Computed values

Sr$_2$HfMnO$_6$ (#123) | DFT-PBEsol (remark: not the ground state) | mass density 6.756 g cm⁻³ | average nearest-neighbor distance 2.087 Å | length of lattice vector a 3.990 Å | lattice constant c 7.792 Å | avg. NN distance at the Mn site (6 neighbors) 1.941 Å
NbZrTi$_2$Si$_4$ (#47) | DFT-PBEsol | mass density 5.309 g cm⁻³ | average nearest-neighbor distance 2.593 Å | length of lattice vector a 3.629 Å | b 4.460 Å | lattice constant c 7.580 Å | avg. NN distance at the Nb site (12 neighbors) 2.848 Å
ZrSiC$_2$ (#186) | DFT-PBE | mass density 4.408 g cm⁻³ | average nearest-neighbor distance 1.964 Å | length of lattice vector a 3.377 Å | lattice constant c 10.93 Å | avg. NN distance at the Zr site (4 neighbors) 2.151 Å
AlScO3 (P3m1) | DFT-PBEsol | mass density 3.601 g cm⁻³ | average nearest-neighbor distance 1.877 Å | length of lattice vector a 3.124 Å | lattice constant c 6.545 Å | avg. NN distance at the Al site (6 neighbors) 2.254 Å [observed: AlScO3 (perovskite, Pnma): density = 4.28 g/cm³]
Ag$_4$CuNiIn$_2$ (#25) | DFT-PBE | mass density 9.464 g cm⁻³ | average nearest-neighbor distance 2.816 Å | length of lattice vector a 4.682 Å | b 5.676 Å | lattice constant c 5.173 Å | avg. NN distance at the In site (12 neighbors) 2.904 Å
SnGeC$_3$ (#160) | DFT-PBEsol | mass density 6.059 g cm⁻³ | average nearest-neighbor distance 1.813 Å | length of lattice vector a 3.262 Å | lattice constant c 40.58 Å | avg. NN distance at the C site (4 neighbors) 1.937 Å
Sr2CrVO6 (P4/mmm) | DFT-PBEsol (remark: not the ground state) | mass density 5.651 g cm⁻³ | average nearest-neighbor distance 2.046 Å | length of lattice vector a 3.808 Å | lattice constant c 7.583 Å | avg. NN distance at the Cr site (6 neighbors) 1.907 Å
Ag3Ga4 (I4/mmm) | DFT-r2SCAN | mass density 8.215 g cm⁻³ | average nearest-neighbor distance 2.877 Å | length of lattice vector a 2.917 Å | lattice constant c 28.62 Å | mean first-shell distance at the Ga site 2.957 Å
K$_2$HgSiSe$_4$ (#82) | DFT-PBE | mass density 4.125 g cm⁻³ | average nearest-neighbor distance 2.635 Å | length of lattice vector a 7.627 Å | lattice constant c 8.618 Å | avg. NN distance at the Hg site (4 neighbors) 2.715 Å
MoSSe (P63mc) | PBE+D3(BJ) | mass density 6.221 g cm⁻³ | average nearest-neighbor distance 2.444 Å
AuAsTe$_2$ (#156) | DFT-PBEsol | mass density 7.165 g cm⁻³ | average nearest-neighbor distance 2.661 Å | length of lattice vector a 4.678 Å | lattice constant c 6.445 Å | avg. NN distance at the As site (4 neighbors) 2.721 Å
YScInN3 (Cmcm) | DFT-PBE | mass density 6.095 g cm⁻³ | average nearest-neighbor distance 2.267 Å | length of lattice vector a 4.754 Å | b 14.08 Å | lattice constant c 4.732 Å
Pb2ZnO3 (Immm) | DFT-PBE | mass density 9.098 g cm⁻³ | average nearest-neighbor distance 2.222 Å | length of lattice vector a 3.578 Å | b 4.034 Å | lattice constant c 13.35 Å | avg. NN distance at the Zn site (4 neighbors) 2.034 Å
MoN (#139) | PBE+D3(BJ) | mass density 7.987 g cm⁻³ | average nearest-neighbor distance 2.074 Å | length of lattice vector a 2.843 Å | lattice constant c 11.31 Å | minimum distance from Mo to any other atom 2.074 Å [observed: MoN (hexagonal): density = 9.18 g/cm³ (theoretical (full) density)]
Suzuki-type Li6MgBr8 (Fm-3m) | DFT-PBEsol | mass density 3.676 g cm⁻³ | average nearest-neighbor distance 2.685 Å | length of lattice vector a 10.84 Å | mean first-shell distance at the Br site 2.703 Å [observed: a = 10.98 Å (single crystal, single-crystal X-ray diffraction)]
TiGeO4 (Cmmm) | DFT-PBEsol | mass density 5.121 g cm⁻³ | average nearest-neighbor distance 1.916 Å | length of lattice vector a 6.409 Å | b 6.440 Å | lattice constant c 2.899 Å | avg. NN distance at the Ti site (6 neighbors) 1.951 Å
Cu3NbSe3S (R3m) | DFT-PBEsol | mass density 5.363 g cm⁻³ | average nearest-neighbor distance 2.353 Å | length of lattice vector a 7.782 Å | lattice constant c 9.786 Å | avg. NN distance at the Nb site (4 neighbors) 2.408 Å
TiRuNiPt (#99) | DFT-PBEsol | mass density 12.36 g cm⁻³ | average nearest-neighbor distance 2.566 Å | length of lattice vector a 3.128 Å | lattice constant c 5.530 Å | avg. NN distance at the Pt site (14 neighbors) 2.798 Å
Pt$_2$V$_2$S$_7$Te (#156) | PBE+D3(BJ) | mass density 6.652 g cm⁻³ | average nearest-neighbor distance 2.423 Å | length of lattice vector a 3.266 Å | lattice constant c 22.81 Å | mean first-shell distance at the Pt site 2.414 Å
In$_2$NP (#160) | DFT-PBEsol | mass density 5.681 g cm⁻³ | average nearest-neighbor distance 2.263 Å | length of lattice vector a 3.813 Å | lattice constant c 19.13 Å | mean first-shell distance at the In site 2.248 Å
CsCl-type RuAl, (001)-plane biaxial strain: -3% | DFT-PBEsol | mass density 8.315 g cm⁻³ | average nearest-neighbor distance 2.554 Å | shortest Ru nearest-neighbour distance 2.554 Å | longest Ru–X distance (X = first-shell neighbor) 2.554 Å | strain perpendicular to the (001) plane 3.101 % [observed: unstrained RuAl (B2, Pm-3m): density = 7.95 g/cm³]
AlTaTe4 (P-6m2) | PBE+D3(BJ) | mass density 7.693 g cm⁻³ | average nearest-neighbor distance 2.786 Å | length of lattice vector a 3.730 Å | lattice constant c 25.73 Å | avg. NN distance at the Te site (3 neighbors) 2.786 Å
SnSiGe$_2$O$_8$ (#15) | DFT-r2SCAN | mass density 6.060 g cm⁻³ | average nearest-neighbor distance 1.841 Å | length of lattice vector a 12.44 Å | b 5.845 Å | lattice constant c 8.859 Å | ∠(a, c) of the conventional cell 134.4 deg
HfSSe (#156) | PBE+D3(BJ) | mass density 7.010 g cm⁻³ | average nearest-neighbor distance 2.579 Å | length of lattice vector a 3.656 Å | lattice constant c 5.925 Å | avg. NN distance at the Hf site (6 neighbors) 2.601 Å
LiScCo$_4$Se$_8$ (#216) | DFT-PBEsol | mass density 5.782 g cm⁻³ | average nearest-neighbor distance 2.389 Å | length of lattice vector a 10.18 Å | avg. NN distance at the Sc site (4 neighbors) 2.515 Å
CoNi$_3$Ag$_2$Sn$_2$ (#6) | DFT-PBE | mass density 9.463 g cm⁻³ | average nearest-neighbor distance 2.637 Å | length of lattice vector a 4.690 Å | b 4.429 Å | lattice constant c 5.814 Å | ∠(a, c) of the conventional cell 90.11 deg
K$_2$AuInCl$_6$ (#225) | DFT-r2SCAN | mass density 3.582 g cm⁻³ | average nearest-neighbor distance 2.770 Å | length of lattice vector a 10.38 Å | avg. NN distance at the In site (6 neighbors) 2.529 Å
Mg$_4$V$_2$O$_9$ (#165) | DFT-PBE | mass density 3.713 g cm⁻³ | average nearest-neighbor distance 1.894 Å | length of lattice vector a 5.080 Å | lattice constant c 13.73 Å | avg. NN distance at the V site (6 neighbors) 1.911 Å
rutile MgF$_2$ (#136) | DFT-PBEsol | mass density 3.142 g cm⁻³ | length of lattice vector a 4.637 Å | lattice constant c 3.063 Å | avg. NN distance at the Mg site (6 neighbors) 1.998 Å [observed: density = 3.177 g/cm³ (tetragonal, single crystal, 298 K), a = 4.621, c = 3.05 Å (sellaite, rutile type, 291 K, X-ray diffraction)]
rock-salt SiC | DFT-PBE | mass density 3.991 g cm⁻³ | average nearest-neighbor distance 2.028 Å | length of lattice vector a 4.056 Å | minimum distance from Si to any other atom 2.028 Å [observed: SiC (phase not stated): density = 3.21 g/cm³ (300 K)]
Nb2SSe3 (P-6m2) | PBE+D3(BJ) | mass density 6.098 g cm⁻³ | average nearest-neighbor distance 2.552 Å | length of lattice vector a 3.398 Å | lattice constant c 24.78 Å | avg. NN distance at the Nb site (6 neighbors) 2.563 Å
TiMoN$_2$ (#25) | DFT-r2SCAN | mass density 7.266 g cm⁻³ | average nearest-neighbor distance 2.146 Å | length of lattice vector a 2.771 Å | b 2.866 Å | lattice constant c 4.945 Å | avg. NN distance at the Mo site (6 neighbors) 2.162 Å